monoclinic LaIn$_2$BiTe$_4$ [P2/m, #10]; SevenNet-l3i5 (machine-learned potential) (remark: without LO-TO splitting); highest zone-center phonon: 112 cm⁻¹
tetragonal SrRh$_2$P$_2$ [I4/mmm, #139], at the lattice parameters of BaRh$_2$P$_2$; GGA-PBEsol; mean distance to the nearest neighbour: 2.544 Å; mean distance from the Sr site to its 20 nearest neighbours: 3.585 Å
tetragonal CdHgTe$_2$ [P-4m2, #115], 4:4 superlattice; PET-MAD-S 1.6 (machine-learned potential); mean lattice thermal conductivity at 300 K: 1.168 W/(m K); lattice thermal conductivity across the c axis at 300 K: 1.137 W/(m K); lattice thermal conductivity along the c axis at 300 K: 1.230 W/(m K); mean lattice thermal conductivity at 300 K with a single isotope of each element: 1.173 W/(m K)
NbMo3CN3 [P3m1]; r²SCAN+SOC; formation energy: -0.6 eV per atom
trigonal CrTiAs$_2$ [P-3m1, #164], at the lattice parameters of CrHfAs$_2$; GGA-PBEsol; computed band gap: 0.0 eV
hexagonal AgIn$_2$ [P6$_3$/mmc, #194]; r²SCAN; formation energy: 0.0 eV per atom
trigonal PdAuAgSn$_2$ [P3m1, #156], at the lattice parameters of PdAuCuSn$_2$; r²SCAN; mean distance to the nearest neighbour: 2.676 Å; mean distance from the Ag site to its 11 nearest neighbours: 2.839 Å
KSrCO3F [P-6m2]; LDA; volume: 15 Å³ per atom; vs measured: volume 16.07 Å³/atom (293 K, diffraction)
orthorhombic Y$_2$Pt$_2$In [Immm, #71]; r²SCAN; lowest optical phonon at the zone centre (negative if imaginary): 70.79 cm⁻¹
cubic VMo [Pm-3m, #221]; GGA-PBEsol; bulk modulus: 244 GPa
epsilon-Ti2N [P42/mnm]; r²SCAN; formation energy: -1.5 eV per atom; vs measured: formation enthalpy -397.4 kJ/mol (handbook value quoted as experimental)
AgAlSiSe4 [I-4], -2% uniaxial strain along [001]; r²SCAN; lattice constant a: 5.872 Å; lattice constant c: 10.02 Å; density: 4.601 g/cm³; mean distance to the nearest neighbour: 2.360 Å; shortest distance from Si to its first shell of neighbours: 2.288 Å; longest distance from Si to its first shell of neighbours: 2.288 Å
hexagonal cobalt(II) telluride [P6$_3$/mmc, #194]; LDA; volume: 16 Å³ per atom
monoclinic Ta$_2$V$_4$N$_3$ [C2/m, #12]; GGA-PBEsol; longitudinal speed of sound in a polycrystal: 6.911 km/s; transverse speed of sound in a polycrystal: 3.787 km/s; elastic Debye temperature: 561.8 K
orthorhombic Ag$_2$AsS$_3$ [Imm2, #44], (100) plane strained biaxially by -4.5%; TM (remark: doubtful: it relaxed to a cell whose proportions differ from the given one's by over 8%); density of states within about 0.2 eV of the Fermi level: 0.673 states/eV per atom; energy relative to the unstrained cell: 19.95 meV/atom; mean in-plane stress, positive in tension: -2.894 GPa
rhombohedral SrZnC$_2$O$_6$ [R-3, #148], (10-10) plane strained biaxially by -0.75%; HSE; volume: 12 Å³ per atom
hexagonal RbIn$_2$TlSe$_4$ [P-6m2, #187]; GGA-PBEsol (remark: doubtful); mean electronic relative permittivity: 9.480; long-wavelength refractive index (mean over directions): 3.079
tetragonal Hf$_3$ZrRh$_2$ [P4/mmm, #123], at the lattice parameters of Hf$_3$TaRh$_2$; GGA-PBEsol; phonon-limited resistivity at 300 K: 34 μΩ cm
InAl5PAs5 [Pmm2]; HSE; computed band gap: 2.0 eV
tetragonal Co$_4$Al$_3$Sn [P4/mmm, #123]; GGA-PBEsol; volume: 12 Å³ per atom
RbKCa2As2 [P4mm]; HSE (remark: doubtful: it includes the strain energy of another functional's geometry); formation energy: -0.9 eV per atom
rhombohedral cesium hexafluoroosmate(V) [R-3, #148]; vdW-DF-cx; bulk modulus: 14 GPa
rhombohedral LuH$_2$I [R-3m, #166]; optB88-vdW (remark: without LO-TO splitting); highest zone-center phonon: 1204 cm⁻¹
MgIn2Hf3Ir6 [Immm]; r²SCAN; mean distance from In to its 8 nearest neighbours: 2.811 Å
tetragonal WAl$_3$ [P4/mmm, #123]; BEEF-vdW (remark: doubtful); density of states within about 0.2 eV of the Fermi level: 0.500 states/eV per atom; mean Fermi velocity: 5.682 10⁵ m/s
tetragonal SrAgPdSi$_2$ [I-4m2, #119]; GGA-PBEsol; resistivity times mean free path, ρλ (in the basal plane): 14.54 10⁻¹⁶ Ω m²; resistivity times mean free path, ρλ (along c): 9.703 10⁻¹⁶ Ω m²; Poisson's ratio (Hill average): 0.293; longitudinal speed of sound in a polycrystal: 5.035 km/s; transverse speed of sound in a polycrystal: 2.726 km/s; elastic Debye temperature: 341.2 K
C11b Cr2Al [I4/mmm], -2% uniaxial strain along [100]; HSE12; volume: 12 Å³ per atom
monoclinic AgHg$_2$GaSeS$_3$ [Cm, #8]; HSE; volume: 25 Å³ per atom
L12 Ni3Pd [Pm-3m]; LDA+SOC; magnetic moment: 0.5 μB per atom; vs measured: Ni0.75Pd0.25 (alloy, Fm-3m): saturation moment per atom 0.59 μB
rhombohedral Ta$_2$Ti$_2$C$_3$ [R3m, #160]; optPBE-vdW; formation energy: -0.7 eV per atom
rhombohedral SnGe$_3$ [R-3m, #166], under uniaxial strain of +1% in the [11-20] direction; SevenNet-l3i5 (machine-learned potential) (remark: without LO-TO splitting); highest zone-center phonon: 221 cm⁻¹
rhombohedral LaInS$_2$ [R-3m, #166]; r²SCAN; density: 3.874 g/cm³; mean distance to the nearest neighbour: 2.823 Å; lattice constant a: 4.276 Å; lattice constant c: 25.81 Å; mean distance from the In site to its 2 nearest neighbours: 2.801 Å